Simulation summary

| Formula | Space group | Case | Method | Result | measured |
|---|---|---|---|---|---|
| ScCuS2 | P3m1 | - | DFT-HSE06 | calculated lowest direct band-gap energy E_dir 2.728 eV | smallest direct gap = 2.3 eV (optical absorption) |
| InAlN2 | R-3m | at 3 GPa | r2SCAN0 | calculated lowest direct band-gap energy E_dir 4.824 eV | Al0.5In0.5N (alloy, wurtzite, P63mc): optical gap = 2.56 eV (film, sputtered on sapphire, degenerate n-type 10^20-10^21 cm-3, Burstein-Moss shifted) |
| Mg2HgSTe2 | Imm2 | - | HISS | calculated lowest direct band-gap energy E_dir 2.132 eV; m_h* (harmonic average over directions) 0.392 mₑ | - |
| Li2InGaSe4 | I-4 | 4.5 GPa | SCAN+rVV10 | calculated lowest direct band-gap energy E_dir 2.602 eV | - |
| In2Al3GaAs4P2 | Cm | 3 GPa | evGW@r2SCAN | calculated lowest direct band-gap energy E_dir 1.654 eV | - |
| BaBi2Al2O7 | R32 | - | DD-PBE0 | calculated lowest direct band-gap energy E_dir 5.898 eV | - |
| Mg2AsP7 | P1 | - | DFT-HSE06 | calculated lowest direct band-gap energy E_dir 1.152 eV | - |
| P2OS2 | Cmc21 | - | HSE06+D3(BJ) | calculated lowest direct band-gap energy E_dir 2.124 eV | - |
| Sr2TaNbF14 | Pm | +0.75% (001) biaxial strain | r2SCANh | calculated lowest direct band-gap energy E_dir 6.542 eV | - |
| La2S3 | R-3c | - | DFT-HSE06 | calculated lowest direct band-gap energy E_dir 3.709 eV | La2S3 (γ, Th3P4-defect structure, I-43d): optical gap = 2.9 eV |
| BaY2ZnSe5 | I4/mcm | on the lattice of BaLa2ZnSe5 | HISS | calculated lowest direct band-gap energy E_dir 1.915 eV | - |
| Al2PAsO8 | Cmmm | using the Al2PSbO8 cell parameters | DFT-r2SCAN | calculated lowest direct band-gap energy E_dir 1.622 eV | - |
| ScAlN2 | R-3m | -1.6% uniaxial strain along [11-20] | WC | calculated lowest direct band-gap energy E_dir 2.506 eV | - |
| GaAl3N4 | P-43m | -1.5% (111) biaxial strain | DFT-PBEsol | calculated lowest direct band-gap energy E_dir 3.239 eV | Al0.75Ga0.25N (alloy, wurtzite, P63mc): band gap = 5.25 eV (film, 300 K, deep-UV photoluminescence) |
| Fr2Rb6Te3Se | Fmm2 | - | DD-RSH-CAM | calculated lowest direct band-gap energy E_dir 3.545 eV | - |
| CaZrF6 | R-3 | on the lattice of CaTiF6 | MGGAC | calculated lowest direct band-gap energy E_dir 8.056 eV | - |